Q: What does PBE0@PBE give for willemite-II Si3N4 (+1% uniaxial strain along [001])?
A: The calculated energy gap is 6.20 eV.
As measured, unstrained Si3N4 (amorphous) has a band gap of 5.0 eV (approximate value).

Task: estimate the PBE0 result for NaBiZr2O6 (Amm2, #38).
Answer: calculated energy gap 5.42 eV

Q: What does r2SCAN give for antifluorite Li2O (at 4.5 GPa)?
A: The unit-cell parameter a is 4.506 angstrom, the crystal density is 2.168 g/cm^3, the average nearest-neighbour interatomic distance is 1.951 angstrom, the shortest bond length from Li to its first coordination sphere is 1.951 angstrom, the longest Li bond length in the first coordination shell is 1.951 angstrom and the volumetric strain is -4.273 %.
In experiments on Li2O (Fm-3m) at ambient pressure, the density is 2013 kg/m³ (298 K). In experiments on Li2O (antifluorite, Fm-3m) at ambient pressure, a = 4.619 Å.

Task: estimate the PBEsol result for La2In (P63/mmc, #194) (+3% biaxial strain in the (0001) plane).
Answer: V/N 32.3 A^3/atom

Task: estimate the PBE result for Sn3SeTe2 (P-3m1, #164) (-1.5% biaxial strain in the (0001) plane) (remark: without LO-TO splitting).
Answer: highest optical phonon frequency at Γ 140 1/cm

Q: What does r2SCAN give for Au2O3 (Fdd2, #43)?
A: The V/N is 13.2 A^3/atom.
In the lab, Au2O3 (Fdd2) shows a volume of 12.95 Å³/atom (diffraction).

Task: estimate the r2SCAN result for ordered PtGe0.25Si0.75 (Pmc21, #26).
Answer: longest Ge bond length in the first coordination shell 2.938 angstrom

Task: estimate the PBEsol result for YInN2 (P-3m1, #164) (at 8 GPa).
Answer: unit-cell parameter a 3.334 angstrom, c lattice constant 16.05 angstrom, crystal density 7.472 g/cm^3, average nearest-neighbour interatomic distance 2.339 angstrom, shortest bond length from In to its first coordination sphere 2.323 angstrom and longest In bond length in the first coordination shell 2.325 angstrom

Q: What does r2SCAN give for PbCdSe2 (P3m1) (remark: doubtful)?
A: The m_h* (harmonic average over directions) is 0.639 m₀.

Q: What does PBEsol give for ZrHf3O8 (Cm) (remark: doubtful: it includes the strain energy of another functional's geometry)?
A: The formation energy is -3.46 eV atom⁻¹.

Q: What does EAM (force field) give for Fe2Co3Pt3 (P-4m2, #115)?
A: The V/N is 12.4 A^3/atom.

Task: estimate the RPBE result for CoSi (Fm-3m) (remark: doubtful: it includes the strain energy of another functional's geometry).
Answer: energy relative to the P213 phase 695.0 meV/atom